## hexagonal HfB2
GGA-PBEsol results
volume per atom: 9.7 A^3/atom
measured: volume 9.90 Å³/atom (diffraction)

## Fe2RuCo5Ni2 (#8)
MACE-MPA-0 (machine-learned potential) results
volume per atom: 11.5 A^3/atom

## W3Co2Rh (#2)
MACE-MPA-0 (machine-learned potential) results
volume per atom: 13.6 A^3/atom

## Sr2ZrTaO6 (#225)
HSE results
volume per atom: 13.6 A^3/atom

## Cd2SeTe (#129)
PET-MAD-S 1.6 (machine-learned potential) results
volume per atom: 25.8 A^3/atom

## MgCd3Cu6Ga2 (#156)
r²SCAN results
volume per atom: 14.7 A^3/atom

## Sc2InF7 (#65)
LDA results
volume per atom: 13.4 A^3/atom

## Ti2Ru4Ni2Al3Si (#107)
r²SCAN results
volume per atom: 13.1 A^3/atom

## Ba5Sr2Au2 (#164)
r²SCAN results
volume per atom: 53.0 A^3/atom

## Sr3FeSn2O9 (P-3m1)
HISS results
volume per atom: 12.5 A^3/atom

## MgSe (#217)
HSE results
volume per atom: 33.0 A^3/atom

## La6Co2N (#12)
r²SCAN results
volume per atom: 29.8 A^3/atom

## TaCo2Al5 (#139)
PET-OMat-S (machine-learned potential) results
volume per atom: 13.9 A^3/atom

## Hf6Fe5Co (Immm)
GGA-PBEsol results
volume per atom: 14.9 A^3/atom

## Ca2CdN2 (I4/mmm)
vdW-DF-C09 results
volume per atom: 16.8 A^3/atom

## YIn2GaAl3N7 (Cm)
GGA-PBEsol results
volume per atom: 12.8 A^3/atom

## Al2SiSe (I-42d)
HSE12 results
volume per atom: 23.2 A^3/atom

## Sr4MgZnSb2As2 (#8)
r²SCAN results
volume per atom: 30.7 A^3/atom

## Cs2CaCl2IBr (#63)
r²SCAN results
volume per atom: 39.6 A^3/atom

## CdZn2O3 (#69)
r²SCAN results
volume per atom: 11.1 A^3/atom

## Bi2SSe2 (R3m)
HSE06+D3 results
volume per atom: 28.2 A^3/atom

## MgAl2B6 (#191)
r²SCAN results
volume per atom: 8.7 A^3/atom

## Rb2BaCd2Se4 (#12)
HSE results
volume per atom: 34.6 A^3/atom

## CsCl2 (#139)
GGA-PBEsol results
volume per atom: 37.6 A^3/atom

## In3GaPAs3 (#156)
r²SCAN results
volume per atom: 26.4 A^3/atom

## 2H-YCuO2 (P63/mmc)
GGA-PBEsol results
volume per atom: 15.0 A^3/atom

## Ca3CoMnO6 (#167)
GGA-PBEsol results
volume per atom: 11.2 A^3/atom
measured: volume 11.58 Å³/atom (diffraction)

## Co2Pt2Ni3 (#12)
EAM (force field) results
volume per atom: 11.8 A^3/atom

## Zr8AlIn3 (#44)
r²SCAN results
volume per atom: 21.9 A^3/atom

## Nb4N5 (#87)
GGA-PBEsol results
volume per atom: 11.0 A^3/atom
measured: volume 11.28 Å³/atom (diffraction)

## RbLi2BiCl6 (#148)
HSE results
volume per atom: 30.5 A^3/atom

## ScSbS (#129)
r²SCAN results
volume per atom: 21.8 A^3/atom